DFT results

At the DFT (PBEsol) level, InLuO3 [R32] shows a CBM effective mass of 0.26 m₀. At the DFT (PBEsol) level, trilithium tantalate (Li3TaO4) [Pmn21] (+1% strain along the [001] axis, no transverse cell relaxation) shows a calculated band gap of 5.23 eV. When unstrained Li3TaO4 (alloy, Fm-3m) is measured, the band gap is 4.65 eV. At the DFT (PBE) level, Eu2CuO4 [I4/mmm] shows a near-Fermi-level density of states (DOS, window half-width ≈ 0.2 eV) of 1.083 states/eV per atom, a spin polarisation of the electronic states near the Fermi level of 91.31 % and a largest on-site spin moment of 6.032 Bohr magnetons. At the DFT (r2SCAN) level, LaLuAl2O6 [R32] (biaxial ε_∥ = -2.4%, (0001) plane) shows a relative change in the (0001) interplanar spacing of 1.212 %. According to PBE+U, LiFeTiO4 [Imma] has a largest on-site spin moment of 4.270 Bohr magnetons. At the DFT (r2SCAN) level, a freestanding sheet of zirconium pentatelluride (ZrTe5) (both in-plane lattice constants changed by +1.6%) shows an E_strained − E_unstrained of 4.857 meV per atom and an average in-plane stress (tensile positive) of 1.028 N/m. At the DFT (PBE) level, ScGaAl4N6 [Cm] (remark: doubtful) shows a directionally averaged hole effective mass (harmonic mean) of 1.138 m₀. At the DFT (PBEsol) level, Se [Pm-3m] (+3.6% biaxial strain in the (001) plane) (remark: doubtful) shows an average v_F of 14.72 10⁵ m/s and an E_strained − E_unstrained of 28.02 meV per atom. According to DFT (PBE), Ba2RuVO6 [P4/mmm] (+1% uniaxial deformation along [110]) has a cell length a of 4.055 angstrom, a lattice parameter c of 7.867 angstrom, a crystal density of 6.709 g/cm^3, an avg. NN distance r_NN of 2.139 angstrom, a d_min(V–first shell) of 1.872 angstrom and a longest V–X distance (X = first-shell neighbor) of 2.028 angstrom. According to PBE+U, a freestanding sheet of FeGaO2I2 has a calculated band gap of 0.84 eV. According to DFT (PBEsol), BaPbTi2O6 [I4mm] has a lowest zone-centre optic mode frequency (negative when imaginary) of 57.06 cm^-1, an orientationally averaged electronic relative permittivity ε_r,∞ of 6.811, a n_avg (long-wavelength limit, mean over directions) of 2.610 and an extraordinary minus ordinary refractive index of -0.127. According to DFT (PBE), Fe3Co2Pt [Cmmm] has a magnetization M of 2.07 μB/atom. According to DFT-LDA, SrGeS3 [R3m] has a calculated E_g^dir of 0.450 eV. At the optB88-vdW level, Bi [P4/nmm] shows a near-Fermi-level density of states (DOS, window half-width ≈ 0.4 eV) of 0.596 states/eV per atom. According to MACE-MPA-0 (machine-learned potential), MgZnO2 [R-3m] (biaxial ε_∥ = +2.4%, (0001) plane) has an E_strained − E_unstrained of 11.34 meV per atom and an average in-plane stress (tensile positive) of 7.348 GPa. At the LAK level, CrFeCuGa [P4mm] (under 16 GPa pressure) shows a near-Fermi-level density of states (DOS, window half-width ≈ 0.4 eV) of 0.521 states/eV per atom and a largest on-site spin moment of 3.482 Bohr magnetons. According to CHGNet 0.3.0 (machine-learned potential), In5GaAl2N8 [Cm] (biaxial ε_∥ = -3.6%, (001) plane) has an E_strained − E_unstrained of 19.03 meV per atom and an average in-plane stress (tensile positive) of -6.000 GPa. At the DFT (r2SCAN) level, GeSi3O8 [C2/m] (biaxial ε_∥ = +2%, (010) plane) shows a longest Ge–X distance (X = first-shell neighbor) of 1.941 angstrom and a relative change in the (010) interplanar spacing of -0.984 %. According to DFT-LDA, TaNbN2 [P-6m2] (at 3 GPa) has a DOS(E_F) of 0.186 states/eV per atom and an average v_F of 4.717 10⁵ m/s. At the DFT (PBEsol) level, CsW2N6 [Fd-3m] (under 7.5 GPa pressure) shows a near-Fermi-level density of states (DOS, window half-width ≈ 0.4 eV) of 0.938 states/eV per atom. According to DFT-LDA, In4AlN5 [R3m] has a calculated E_g^dir of 0.171 eV. According to DFT (PBEsol), Pb2SeTe [R-3m] (under 0.5 GPa pressure) has a calculated E_g^dir of 0.367 eV. Measurements on PbSe0.5Te0.5 (alloy, Fm-3m) at ambient pressure find a band gap of 0.3 eV (300 K, optical gap). According to DFT (PBEsol), Hg2STe [R3m] has a lowest zone-centre optic mode frequency (negative when imaginary) of 19.31 cm^-1. According to optB88-vdW, TaWS2Se2 [P-6m2] (biaxial ε_∥ = -1.5%, (0001) plane) has a near-Fermi-level density of states (DOS, window half-width ≈ 0.2 eV) of 0.456 states/eV per atom, an E_strained − E_unstrained of 6.882 meV per atom and an average in-plane stress (tensile positive) of -3.688 GPa. According to DFT (PBEsol), a freestanding sheet of HAlO2 (ΔL/L_0 = +2.4% along the in-plane direction orthogonal to a shortest lattice vector, other dimensions clamped) has a vertical height h between the lowest and highest atoms of 5.257 angstrom and a longest O–X distance (X = first-shell neighbor) of 1.960 angstrom. At the DFT (PBEsol) level, In2AuCl3 [P-3m1] (under 1.5 GPa pressure) shows a calculated band gap of 0.87 eV. According to DFT-LDA, Sr2MnBiO6 [Fm-3m] (remark: doubtful: it includes the strain energy of another functional's geometry) has an enthalpy of formation of -2.42 eV per atom. At the PBE0 level, Cd4SSe2Te [P3m1] shows a calculated band gap of 1.61 eV. According to HSE06@PBE, Bi4Te3SSe2 [Pm] (-1% uniaxial deformation along [001]) has a calculated band gap of 0.86 eV. At the r2SCAN+rVV10 level, PbSnSSe [Amm2] shows an atomic volume of 26.3 A^3/atom. According to DFT (PBEsol), AgCu2Au [P3m1] has a crystal density of 12.47 g/cm^3, an avg. NN distance r_NN of 2.585 angstrom, a cell length a of 2.766 angstrom, a lattice parameter c of 8.681 angstrom and a mean distance between the gold site and the 12 closest atoms of 2.789 angstrom. At the DFT-LDA level, CuSi4 [Ccce] shows a near-Fermi-level density of states (DOS, window half-width ≈ 0.4 eV) of 0.321 states/eV per atom.